Simulation summary

- AuK5Br4 [C2/m, monoclinic]: HSE06 hybrid DFT theoretical Eg^dir 3.969 eV
- GaScN2 [P3m1, trigonal], ε_[1-100] = -4.5%, uniaxial: LDA (VWN) theoretical Eg^dir 2.192 eV
- γ-GaSe [R3m]: evGW@r2SCAN theoretical Eg^dir 2.488 eV; vs experiment: band gap = 2.0 eV
- CuAgGa2Br8 [C2], at 6 GPa: HSE06 hybrid DFT theoretical Eg^dir 3.450 eV
- Ba2SiO4 [I4/mmm, tetragonal]: HSE06 hybrid DFT theoretical Eg^dir 4.804 eV
- AlGa6P5As2 [R3m, rhombohedral], lattice parameters set to In6AlP5As2 values: HSE06 hybrid DFT theoretical Eg^dir 0.630 eV
- Sr2SiSe5 [Cm, monoclinic], lattice parameters set to Ba2SiSe5 values: HISS theoretical Eg^dir 2.534 eV
- Na2AcYS4 [P2/m]: M06-SX theoretical Eg^dir 3.726 eV
- KLaSn2O6 [Imm2], on the lattice of KLaTi2O6: GW (G0W0@PBEsol) theoretical Eg^dir 5.065 eV
- HfO2 [Pca21]: GW (G0W0@r2SCAN) theoretical Eg^dir 6.489 eV; vs experiment: HfO2 (monoclinic, P21/c): smallest direct gap = 5.61 eV (powder, 300 K, diffuse reflectance)
- Sr2BaS3 [P-3m1, trigonal]: HLE16 theoretical Eg^dir 3.999 eV
- LN-type SnZnO3, +4.5% [1-100] uniaxial strain, lateral dimensions fixed: DD-r2SCANH theoretical Eg^dir 3.598 eV; vs experiment: unstrained SnZnO3 (R3c): band gap = 3.4 eV
- PbCa4Te5 [I4/mmm, tetragonal], at 0.5 GPa: r2SCAN meta-GGA theoretical Eg^dir 1.599 eV
- Na2SeO4 [I-42m, tetragonal], lattice parameters set to Na2TeO4 values: r2SCAN0+SOC theoretical Eg^dir 6.937 eV
- Be2LiNaP2 [P-3m1, trigonal], lattice parameters set to NaLiBe2As2 values: TASK theoretical Eg^dir 3.243 eV
- GaInLu4N6 [P2/m, monoclinic]: HSE06 hybrid DFT theoretical Eg^dir 2.139 eV